First-principles data

r2SCAN gives ordered K₀.₂₅Na₀.₂₅Li₀.₅BeP (space group C2/m) a calculated E_gap of 1.52 eV. r2SCAN predicts that In₅Ga₂P₃As₄ (space group R3m) has a formation energy per atom of -0.38 eV atom⁻¹. LDA gives GdRbS₂ (space group R3̄m) a net spin moment of 1.75 Bohr magnetons per atom. PBEsol predicts that Ga₂InAsS₃ (space group Cm) has an electron effective mass m* of 0.13 mₑ. MACE-MPA-0 (machine-learned potential) predicts that SrSnP (space group P4/nmm) has a V/N of 28.9 Å³ per atom. PET-OMAD-S (machine-learned potential) gives La₂Au₃Ga (space group Pmm2) (on the lattice of Sr2Au3Ga) (remark: without LO-TO splitting) a maximum zone-center phonon frequency (no LO-TO splitting) of 193 1/cm. r2SCAN+D3(BJ) gives 1T-PtS₂ (-3% biaxial strain in the (10-10) plane) (remark: without LO-TO splitting) a maximum zone-center phonon frequency (no LO-TO splitting) of 353 1/cm. When PtS2 (P-3m1) is measured, the highest zone-centre phonon is 343 cm⁻¹ (film, Raman). r2SCAN gives CsSbF₆ (space group Fm3̄m) (remark: without LO-TO splitting) a maximum zone-center phonon frequency (no LO-TO splitting) of 657 1/cm.